First-principles data

| Compound | Space group | Case | Functional | Remark | Result | experiment |
|---|---|---|---|---|---|---|
| BaMg2AgIn | I4mm | - | hybrid DFT (HSE06) | without LO-TO splitting | maximum zone-center phonon frequency (no LO-TO splitting) 204 cm^-1 | - |
| Ni₃V₂ | No. 139 | - | BEEF-vdW | - | elastic tensor component C33 283.9 GPa; elastic tensor component C44 116.6 GPa; ν (Hill average) 0.337; aggregate compressional wave velocity V_P 6.089 km/s; polycrystalline transverse sound velocity 3.017 km/s; Debye temperature derived from elastic moduli 443.1 K | - |
| AgAlO₈Se₂ | No. 12 | - | DD-r2SCANH | - | computed lowest direct band-gap energy E_dir 5.762 eV | - |
| Ag₄ScSr₂YZn₂ | No. 21 | - | WC | - | DOS near E_F (about ±0.2 eV) 0.906 states/eV per atom | - |
| CGa₂Mo₂ | No. 194 | - | DFT-PBEsol | - | resistivity ρ at 300 K 24 μΩ·cm | resistivity = 52.5 μΩ cm (polycrystal, 295 K) |
| YScCu2O4 | P-3m1 | - | r2SCAN+D3(BJ) | - | ε_s 12 | - |
| ordered W₀.₇₅Mo₀.₂₅C | No. 187 | - | PET-OMat-S (machine-learned potential) | - | atomic volume 11 Å^3/atom | - |
| Be2Cd2HgTe5 | R3m | - | DFT (r2SCAN) | without LO-TO splitting | maximum zone-center phonon frequency (no LO-TO splitting) 480 cm^-1 | - |
| AlSb (aluminum antimonide) | No. 136 | - | HISS | - | computed band gap 1.6 eV | AlSb (F-43m): band gap = 1.68 eV (27 K) |
| ordered YOBr₀.₅I₀.₅ | No. 99 | - | MACE-MPA-0+D3(BJ) (machine-learned potential) | doubtful: it relaxed to a cell whose proportions differ from the given one's by over 8% | formation enthalpy -3.1 eV/atom | - |
| CN₆O | No. 62 | - | rVV10 | - | lowest q = 0 optical phonon frequency ν_opt (minus sign if imaginary) 25.96 cm^-1 | - |
| ZrPb2S3Se3 | P3m1 | - | rVV10 | - | DOS near E_F (about ±0.2 eV) 0.456 states/eV per atom | - |
| TaNb2Ge6 | C222 | - | r2SCAN+SOC | - | atomic volume 16 Å^3/atom | - |
| ordered CuAl₀.₅Ga₀.₅S₂ | No. 82 | - | DFT-PBEsol | without LO-TO splitting | maximum zone-center phonon frequency (no LO-TO splitting) 431 cm^-1 | - |
| Br₅IRb₂Zr | No. 107 | - | hybrid DFT (HSE06) | - | computed lowest direct band-gap energy E_dir 3.400 eV | - |
| SnSi6C | P-42m | - | DFT-PBEsol | without LO-TO splitting | maximum zone-center phonon frequency (no LO-TO splitting) 572 cm^-1 | - |
| Y2ScPt6Pd3 | C2/m | -1.5% biaxial strain in the (010) plane | DFT (r2SCAN) | - | unit-cell edge length a 9.854 Å; b 5.788 Å; c 6.918 Å; crystallographic density D_x 14.42 g/cm³; mean nearest-neighbour (NN) spacing 2.791 Å; shortest center-to-vertex distance in the Y coordination polyhedron 2.827 Å | - |
| Mn2FeGa | F-43m | - | MACE-MPA-0 (machine-learned potential) | - | formation enthalpy -0.1 eV/atom | - |
| CaHfNa₂Te₄ | No. 10 | - | hybrid DFT (HSE06) | - | lowest q = 0 optical phonon frequency ν_opt (minus sign if imaginary) 47.32 cm^-1 | - |
| AsBaO₆ScSr | No. 216 | - | r2SCAN+D3(BJ)-ATM | - | electron band mass 0.56 m_0 | - |
| LiS₂Y | No. 166 | - | HSE06+BSE | - | exciton binding energy (lowest direct state) 0.423 eV; lowest bright exciton energy 3.506 eV; refractive index n at 589 nm with electron-hole interaction 2.597 | - |
| Al₃Co₄Ge | No. 123 | (001) plane strained biaxially by -3% | DFT-PBEsol | - | atomic volume 11 Å^3/atom | - |
| MoTa₂V | No. 123 | - | PET-MAD-S 1.6 (machine-learned potential) | - | bulk modulus B 164 GPa | - |
| GeSi₂W₆ | No. 189 | - | DFT (r2SCAN) | - | atomic volume 15 Å^3/atom | - |